Simulation summary

Q: What does DFT (PBEsol) give for CoSi2(112) (CaF₂ structure, non-reconstructed, cut off-axis from (111), complete Si–Co–Si sandwich atop each terrace, step-edge termination with the third lowest PBEsol energy midway between the Si-rich and Co-rich limits, fewest neighbors on Co (4), 1 fewer Si per edge repeat than bulk and terraces account for) (remark: not checked against measurements)?
A: The workfunction is 4.48 eV.

Task: estimate the RPBE//rev-vdW-DF2 result for the (10-11) surface of TaSi2 (P6422) (outer planes as cut: TaSi/Ta/TaSi/Si at depths of 0.0/0.6/1.2/1.7 Å) (remark: not checked against measurements).
Answer: workfunction 3.92 eV
Experimentally, TaSi2 (P6222) has a work function of 4.71 eV (298 K).

Q: What does rev-vdW-DF2 give for Si2Zr(011) (Cmcm) (outer planes as cut: Zr/Si/Si/Zr at depths of 0.0/0.2/0.6/0.8 Å, axes: 3.7 × 14.8 × 3.7 Å) (remark: not checked against measurements)?
A: The workfunction is 3.94 eV.
When Si2Zr (Cmcm) is measured, the work function is 3.9 eV.

Task: estimate the RPBE result for W(110) under 3% of biaxial tension.
Answer: workfunction 4.55 eV

Q: What does DFT (PBEsol) give for Ti(01-16) (P63/mmc) (miscut from (0001), without reconstruction) (remark: not checked against measurements)?
A: The workfunction is 3.93 eV.
Measurements on Ti (hcp, P63/mmc) find a work function of 4.33 eV.

Task: estimate the r2SCAN+rVV10 result for the (211) facet of Mo (remark: the slab's magnetism may be an artefact).
Answer: workfunction 4.17 eV

Task: estimate the optB88-vdW//rev-vdW-DF2 result for the (100) surface of WSi2 (I4/mmm) (axes: 3.2 × 3.2 × 7.9 Å) (remark: not checked against measurements).
Answer: workfunction 5.15 eV
In the lab, WSi2 (I4/mmm) shows a work function of 4.7 eV (300 K).

Q: What does r2SCAN+rVV10//rev-vdW-DF2 give for Si2V(11-20) (P6222) (outer planes as cut: V2Si2/Si2/VSi2/V2Si4 at depths of 0.0/0.1/1.2/2.3 Å) (remark: not checked against measurements)?
A: The workfunction is 4.37 eV.
In the lab, Si2V (P6222) shows a work function of 3.2 eV (298 K).

Task: estimate the rev-vdW-DF2 result for Al3V(112) (I4/mmm) (axes: 3.8 × 3.8 × 8.3 Å) (remark: not checked against measurements).
Answer: workfunction 4.51 eV

Task: estimate the RPBE//rev-vdW-DF2 result for HfSi(111) (Pnma) (outer planes as cut: Hf/Si/Si/Hf at depths of 0.0/0.7/1.0/1.7 Å, axes: 6.9 × 3.8 × 5.2 Å) (remark: not checked against measurements).
Answer: workfunction 3.35 eV

Task: estimate the rev-vdW-DF2 result for NiSi(100) (Pnma) (outer planes as cut: Ni/Ni/Si/Si at depths of 0.0/0.1/1.0/1.7 Å, axes: 5.2 × 3.4 × 5.6 Å) (remark: not checked against measurements).
Answer: workfunction 4.98 eV
Measurements on NiSi (Pnma) find a work function of 4.7 eV.

Q: What does optB88-vdW//rev-vdW-DF2 give for the (101) surface of ZrAl3 (I4/mmm) (outer planes as cut: Al/Zr/Al/Al at depths of 0.0/0.5/1.0/1.5 Å, axes: 4.0 × 4.0 × 17.3 Å) (remark: not checked against measurements)?
A: The workfunction is 4.42 eV.
Experimentally, ZrAl3 (phase not stated) has a work function of 3.31 eV (1400 K, approximate).

Task: estimate the DFT (PBEsol) result for Cu(111) with Mn in a quarter of its top layer (remark: the added element's arrangement is assumed).
Answer: workfunction 4.82 eV

Task: estimate the rev-vdW-DF2 result for Rh2Si(102) (Pnma) (outer planes as cut: Rh/Rh/Rh/Si at depths of 0.0/0.4/0.9/1.1 Å, axes: 5.5 × 3.9 × 7.4 Å) (remark: not checked against measurements).
Answer: workfunction 4.92 eV

Task: estimate the optB88-vdW//rev-vdW-DF2 result for Si2Ti(011) (Fddd) (outer planes as cut: Ti2/Si2/Si2/Ti2 at depths of 0.0/1.0/2.0/3.0 Å, axes: 4.8 × 8.3 × 8.5 Å) (remark: not checked against measurements).
Answer: workfunction 3.22 eV
As measured, Si2Ti (Fddd) has a work function of 3.95 eV.

Task: estimate the RPBE result for Al(110).
Answer: workfunction 3.91 eV

Q: What does RPBE//rev-vdW-DF2 give for IrSi(111) (Pnma) (outer planes as cut: Ir/Ir/Si/Ir at depths of 0.0/0.2/1.1/1.3 Å, axes: 5.6 × 3.3 × 6.3 Å) (remark: not checked against measurements)?
A: The workfunction is 4.74 eV.
In experiments on IrSi (Pnma), the work function is 5.08 eV (photoemission in UHV).

Task: estimate the r2SCAN+rVV10 result for N-modified Rh(111) (adatom coverage 0.25 ML) (remark: the slab's magnetism may be an artefact; the added element's arrangement is assumed).
Answer: workfunction 5.67 eV

Q: What does r2SCAN+rVV10 give for Al_ML/Ru(0001) (pseudomorphic) (remark: the added element's arrangement is assumed)?
A: The workfunction is 4.44 eV.

Task: estimate the RPBE result for a pseudomorphic double layer of tungsten on the (110) surface of tantalum (remark: the added element's arrangement is assumed).
Answer: workfunction 4.47 eV

Task: estimate the r2SCAN+rVV10 result for Pt_ML/Ir(111) (pseudomorphic) (remark: the added element's arrangement is assumed).
Answer: workfunction 5.59 eV

Task: estimate the RPBE//rev-vdW-DF2 result for NiSi2(210) (Fm-3m) (outer planes as cut: Si2/Ni/Si2/Ni at depths of 0.0/0.6/1.2/1.8 Å) (remark: not checked against measurements).
Answer: workfunction 4.68 eV
In the lab, NiSi2 (Fm-3m) shows a work function of 5.03 eV.

Task: estimate the r2SCAN+rVV10//rev-vdW-DF2 result for the (100) surface of RhSi (Pnma) (outer planes as cut: Si/Si/Rh/Rh at depths of 0.0/0.7/1.7/1.8 Å, axes: 5.6 × 3.1 × 6.4 Å) (remark: not checked against measurements).
Answer: workfunction 5.04 eV

Task: estimate the rev-vdW-DF2 result for Al3Ti(001) (I4/mmm) (outer planes as cut: AlTi/Al2/AlTi/Al2 at depths of 0.0/2.2/4.3/6.5 Å, axes: 3.8 × 3.8 × 8.6 Å) (remark: not checked against measurements).
Answer: workfunction 4.45 eV

Q: What does r2SCAN+rVV10 give for bare cubic TaN(100), distorted (remark: the slab's magnetism may be an artefact; a soft, vacancy-free slab, unlike the real crystal)?
A: The workfunction is 3.33 eV.

Q: What does r2SCAN+rVV10 on rescaled PBEsol geometries give for AlNi(210) (Pm-3m) (vicinal of (110), no reconstruction, lowest-energy step termination at mid-range μ in PBEsol, lowest CN = 8 (Al), Al step excess of +0.5 atoms per period over bulk and terrace contributions) (remark: not checked against measurements)?
A: The workfunction is 4.44 eV.
Measurements on AlNi (CsCl structure (B2), Pm-3m) find a work function of 4.81 eV ((110) face, photoemission low-energy cutoff).

Q: What does DFT (PBEsol) give for cleavage fracture along a (0001) sheet of C_i defects in Co (P63/mmc) (Γ_C = 4.78 nm⁻² (1 per 4 primitive 2D cells), cell charge q = 0, cut between atomic planes spaced by 1.98 Å, post-cleavage state with C on the geometry-optimized surface)?
A: The workfunction (of the face with C) is 5.60 eV.

Q: What does RPBE//rev-vdW-DF2 give for CoSi(210) (P213) (outer planes as cut: CoSi/Co/Si/CoSi at depths of 0.0/0.2/0.3/0.4 Å) (remark: not checked against measurements)?
A: The workfunction is 4.71 eV.
Experimentally, CoSi (P213) has a work function of 4.87 eV (polycrystal).

Q: What does r2SCAN+rVV10//rev-vdW-DF2 give for the (103) surface of Pt2Si (I4/mmm) (outer planes as cut: Si/Pt/Pt/Si at depths of 0.0/0.4/1.3/1.8 Å, axes: 4.0 × 4.0 × 6.0 Å) (remark: not checked against measurements)?
A: The workfunction is 4.95 eV.
In experiments on Pt2Si (I4/mmm), the work function is 5.6 eV (approximate mid-value of reported values).

Q: What does optB88-vdW//rev-vdW-DF2 give for Al5W(0001) (P6322) (outer planes as cut: Al3/Al2W/Al3/Al2W at depths of 0.0/2.2/4.4/6.6 Å) (remark: not checked against measurements)?
A: The workfunction is 4.46 eV.

Q: What does RPBE on rescaled PBEsol geometries give for the N-terminated (111) surface of NTi (Fm-3m) (unreconstructed surface) (remark: not checked against measurements)?
A: The workfunction is 6.82 eV.

Q: What does rev-vdW-DF2 give for AlPd(201) (P213) (outer planes as cut: Pd/Pd/Al/Al at depths of 0.0/0.2/0.4/0.7 Å) (remark: not checked against measurements)?
A: The workfunction is 4.31 eV.